First-principles data

When ZrWMo2S8 (Pmm2) (-2% uniaxial strain along [100]) is calculated with optB88-vdW, the strain energy per atom is 4.343 meV/atom and the σ_uniaxial (tensile > 0) is -3.747 GPa.
We ran PBE+D3 on GeSiCSn (Pmm2, orthorhombic) (P = 8 GPa) and found that its calculated band gap is 0.00 eV.
When Al2NP (P3m1, trigonal) ((0001) in-plane biaxial strain of -1%) is calculated with SevenNet-l3i5 (machine-learned potential), the average volume per atom is 14.5 Å³/atom.
When PbTiO3 (tetragonal perovskite, P4mm) is measured, the static permittivity is 200 (298 K). We ran GGA-PBEsol on PbTiO3 (R3m, rhombohedral) and found that its static dielectric constant κ is 218.8.
When BaZn2B2 (I4/mmm, tetragonal) is calculated with PET-OMat-S (machine-learned potential), the B_0 is 57 GPa.
When GeSc2S4 (I-4m2, tetragonal) is calculated with GGA-PBEsol, the ΔE_f is -1.43 eV/atom.
When W3MoS8 (Imm2, orthorhombic) ((010) in-plane biaxial strain of -2%) is calculated with PBE+D3(BJ), the average volume per atom is 16.8 Å³/atom.
When Nb3W3Co6Ag (Cm, monoclinic) is calculated with r²SCAN, the N(E) within ~0.4 eV of E_F is 1.002 states/eV per atom.
When MoRuSe2Te2 (P2/m, monoclinic) (P = 4 GPa) is calculated with GGA-PBE, the a-axis length is 5.496 Å, the unit-cell edge length b is 3.579 Å, the c-axis lattice parameter is 6.408 Å, the ρ is 8.048 g/cm³, the mean distance to the closest neighbouring atom is 2.542 Å and the shortest Te–X distance (X in the first shell) is 2.591 Å.
When Cr2Ir3Cu3 (P-4m2) (at 15 GPa) is calculated with MACE-MPA-0 (machine-learned potential), the average volume per atom is 12.4 Å³/atom.
As measured, unstrained Ce2BiO2 (I4/mmm) has c = 13.74 Å (powder). When Ce2BiO2 (I4/mmm, tetragonal) ((100) in-plane biaxial strain of +1.5%) is calculated with GGA-PBEsol, the c-axis lattice parameter is 12.96 Å, the ρ is 8.431 g/cm³, the mean distance to the closest neighbouring atom is 2.539 Å, the shortest O–X distance (X in the first shell) is 2.303 Å, the maximum first-shell O–neighbour separation r_max is 2.337 Å and the out-of-plane strain normal to (100) is -1.169 %.
We ran GGA-PBE on Zn2PbBi (Pm) and found that its a-axis length is 4.328 Å, its unit-cell edge length b is 4.243 Å, its c-axis lattice parameter is 5.715 Å, its ρ is 9.289 g/cm³, its mean distance to the closest neighbouring atom is 2.830 Å and its β (conventional cell) is 111.3 °.
We ran r²SCAN on HfSnS4 (P-3m1) (+2.4% biaxial strain in the (0001) plane, other dimensions held) and found that its calculated smallest valence-to-conduction band gap at the same k-point is 2.057 eV.
In the lab, BN (F-43m) shows a band gap of 6.4 eV (zincblende, 300 K). We ran GGA-PBE on BN (F-43m, cubic) and found that its calculated band gap is 4.54 eV.
When GaAl3As4 (Pm, monoclinic) (+0.75% shear, axes [001] and [100]) is calculated with GGA-PBE, the mean distance to the closest neighbouring atom is 2.479 Å, the shortest As–X distance (X in the first shell) is 2.477 Å and the maximum first-shell As–neighbour separation r_max is 2.498 Å.
When wurtzite MgTe (P63mc, hexagonal) ((11-20) in-plane biaxial strain of -2%) is calculated with GGA-PBEsol (remark: without LO-TO splitting), the highest optical phonon frequency at Γ is 264 1/cm.
We ran GGA-PBEsol on Al3As2Sb (P3m1, trigonal) and found that its ΔE_f is -0.30 eV/atom.
We ran DFT-LDA on Ta3NbC4 (R-3m) (+3% biaxial strain in the (0001) plane) and found that its out-of-plane strain normal to (0001) is -2.286 %.
When CaPbTi2O6 (P4/mmm, tetragonal) is calculated with PBEsol+U, the average volume per atom is 11.9 Å³/atom.
When Li2PbMgP2O8 (P-3) (+0.8% uniaxial strain along [11-20]) is calculated with CHGNet 0.3.0 (machine-learned potential), the strain energy per atom is 0.221 meV/atom and the σ_uniaxial (tensile > 0) is 0.705 GPa.
When ScPb2TaO6 (Amm2) is calculated with DFT-LDA (remark: doubtful: it includes the strain energy of another functional's geometry), the ΔE_f is -2.65 eV/atom.
We ran PBEsol+SOC on Cd3S2Se (P-3m1, trigonal) ((10-10) in-plane biaxial strain of +1%) (remark: doubtful: it includes the strain energy of another functional's geometry) and found that its strain energy per atom is 1.996 meV/atom.
We ran PBE+U on AgHgFeF6 (P-31c, trigonal) and found that its ΔE_f is -2.00 eV/atom.
In experiments on HfTiO4 (orthorhombic, Pbcn), the optical gap is 3.42 eV (nanostructure, nanocrystalline sputtered film, allowed indirect transition, optical transmission). We ran r²SCAN on HfTiO4 (P-4m2, tetragonal) and found that its calculated band gap is 2.85 eV.
In experiments on GeO2 (P42/mnm), the volume is 9.20 Å³/atom (diffraction). When GeO2 (P6322, hexagonal) is calculated with GGA-PBEsol, the average volume per atom is 17.6 Å³/atom.
When Li2CdSiO4 (C2/m, monoclinic) ((001) in-plane biaxial strain of -2.4%) is calculated with GGA-PBEsol, the hole conductivity effective mass (directional harmonic mean) is 1.216 m₀, the strain energy per atom is 9.206 meV/atom and the average in-plane stress (tensile positive) is -6.265 GPa.
Experimentally, unstrained SiO2 (P3221) has a volume of 12.55 Å³/atom (diffraction). We ran CHGNet 0.3.0+D3(BJ) (machine-learned potential) on alpha-quartz SiO2 (P3221) (+3% uniaxial strain along [1-100]) and found that its average volume per atom is 12.9 Å³/atom.
We ran GW (G0W0@PBE) on HfSi3O8 (C2/m) and found that its calculated band gap is 5.64 eV.
When PdSb2 (Pa-3) (-3% uniaxial strain along [110], other dimensions held) is calculated with GGA-PBEsol, the N(E) within ~0.4 eV of E_F is 0.315 states/eV per atom, the strain energy per atom is 9.516 meV/atom and the σ_uniaxial (tensile > 0) is -4.620 GPa.
In the lab, HgS (F-43m) shows an optical gap of 0.54 eV (film, absorption edge from transmission and reflection). We ran HSE on beta-HgS and found that its calculated band gap is 0.42 eV.
We ran EAM (force field) on Mo5Ag (P2/m) and found that its wavenumber of the lowest-lying optical phonon at the Brillouin zone centre (negative if imaginary) is 84.97 1/cm.
When CoNbO4 (C2/m) is measured, a = 12.129, b = 3.749, c = 6.512 Å (on the paper's own axes). We ran PBE+U on CoNbO4 (C2/m) and found that its a-axis length is 12.24 Å, its unit-cell edge length b is 3.841 Å, its c-axis lattice parameter is 6.542 Å and its β (conventional cell) is 107.9 °.